{"formula": "Cr1 Hf1 Sb2", "sg": "P-3m1, No. 164", "case": "+2% biaxial strain in the (0001) plane, other dimensions held", "xc": "rSCAN", "total magnetic moment per atom [μB per atom]": 0.00}
{"formula": "ordered Si₀.₅Ge₀.₅", "sg": "P2₁/m, No. 11", "case": "+1% biaxial strain in the (001) plane", "measured": "Si0.5Ge0.5 (alloy, amorphous): optical gap = 1.43 eV (film, hydrogenated a-Si,Ge:H, about 50 at.% Ge, magnetron sputtered, Tauc plot)", "xc": "HSE06", "computed VBM–CBM gap [eV]": 1.10}
{"formula": "LuFe6Ge3Si3", "sg": "P-6m2", "case": "no spin", "xc": "r2SCAN", "remark": "doubtful", "average DOS within approximately ±0.4 eV of the Fermi level [states/eV per atom]": 1.181}
{"formula": "Ba1 O6 Pb1 Sn2", "sg": "Pmm2, No. 25", "case": "at 8 GPa", "xc": "PBE", "largest Sn–ligand distance in the first coordination shell [Å]": 2.074, "(V − V0)/V0 [%]": -5.445}
{"formula": "CdZn2S3", "sg": "P3m1", "xc": "LDA", "B0 [GPa]": 78}
{"formula": "ordered WS₀.₅Se₁.₅", "case": "2D sheet", "xc": "PBE", "remark": "doubtful", "ionisation energy [eV]": 5.37}
{"formula": "LiMg2Pt", "sg": "Fm-3m", "xc": "r2SCAN", "average DOS within approximately ±0.2 eV of the Fermi level [states/eV per atom]": 0.352, "mean Fermi speed [10⁵ m/s]": 8.576}
{"formula": "Co7AuIn4", "sg": "P-6m2", "case": "at 8 GPa", "xc": "PBEsol", "average DOS within approximately ±0.4 eV of the Fermi level [states/eV per atom]": 1.357, "spin polarisation near the Fermi level [%]": -64.56, "largest on-site spin moment [μ_B]": 1.490}
{"formula": "4H-germanium", "sg": "P6₃/mmc, No. 194", "case": "-1.5% biaxial strain in the (0001) plane", "xc": "PBE0", "computed VBM–CBM gap [eV]": 1.15}
{"formula": "ordered Sn₁.₅Ge₀.₅SiN₄", "sg": "Pm, No. 6", "case": "-1.2% biaxial strain in the (001) plane", "xc": "PBE+D3", "remark": "doubtful", "mh* (harmonic average over directions) [mₑ]": 1.807}
{"formula": "LaAu3SiAl", "sg": "P2/m", "case": "on the lattice of LaAu3GaAl", "xc": "PBE", "computed VBM–CBM gap [eV]": 0.00}
{"formula": "InGa4As5", "sg": "Imm2", "case": "+2% biaxial strain in the (001) plane", "xc": "AM05", "E_strained − E_unstrained [meV per atom]": 5.910, "average in-plane stress (σxx + σyy)/2 (tensile > 0) [GPa]": 1.878}
{"formula": "gallium(II) sulfide", "sg": "P-6m2, No. 187", "case": "on the lattice of GaSe", "measured": "unstrained GaS (P63/mmc): smallest direct gap = 2.92 eV (modulated reflectance at room temperature)", "xc": "HSE06@PBE", "computed minimum direct band gap [eV]": 1.602}
{"formula": "BN", "case": "sheet, +2.4% biaxial strain in its plane", "xc": "PBEsol", "computed VBM–CBM gap [eV]": 4.47}
{"formula": "In1 Li1 O1", "sg": "P4/mmm, No. 123", "xc": "SevenNet-l3i5 (machine-learned potential)", "mean atomic volume [A^3/atom]": 13.5}
{"formula": "Cu4 K1 Se3", "sg": "P4/mmm, No. 123", "xc": "revPBE", "enthalpy of formation [eV/atom]": -0.34}